{"compound": "beta-N₄Si₃", "method": "PBE", "compression modulus [GPa]": 235, "experimental value": "bulk modulus = 259 GPa (single crystal, from elastic constants measured by Brillouin scattering)"}
{"compound": "B2 AlCo", "space_group": "Pm3̄m", "method": "r²SCAN", "compression modulus [GPa]": 200, "experimental value": "bulk modulus = 162 GPa (CsCl type)"}
{"compound": "LiO₆RbTa₂", "space_group": "R3m", "method": "MACE-MPA-0 (machine-learned potential)", "compression modulus [GPa]": 135}
{"compound": "S₈Sn₃Ti", "space_group": "R3̄m", "method": "MACE-MPA-0 (machine-learned potential)", "compression modulus [GPa]": 48}
{"compound": "hexagonal close-packed Ir", "method": "PET-MAD-S 1.6 (machine-learned potential)", "compression modulus [GPa]": 280, "experimental value": "Ir (fcc, Fm-3m): bulk modulus = 355 GPa (300 K)"}
{"compound": "AgAu₂Sn", "space_group": "P6̄m2", "method": "SevenNet-l3i5 (machine-learned potential)", "compression modulus [GPa]": 86}
{"compound": "Hf4TiC5", "space_group": "Immm", "method": "MACE-MPA-0 (machine-learned potential)", "compression modulus [GPa]": 270}
{"compound": "Nb6PtPd", "space_group": "P4/mmm", "method": "PET-OMat-S (machine-learned potential)", "compression modulus [GPa]": 184}
{"compound": "Cs2BrI", "space_group": "P4/mmm", "method": "PET-MAD-S 1.6+D3(BJ) (machine-learned potential)", "compression modulus [GPa]": 14}
{"compound": "ordered Hf₀.₅Zr₀.₅N", "space_group": "C2/m", "method": "MACE-MPA-0 (machine-learned potential)", "compression modulus [GPa]": 263}
{"compound": "BGaP₂", "space_group": "P6̄m2", "method": "rev-vdW-DF2", "compression modulus [GPa]": 50}
{"compound": "ordered W₀.₅Mo₀.₅O₃", "space_group": "P2₁", "method": "PET-MAD-S 1.6 (machine-learned potential)", "compression modulus [GPa]": 69}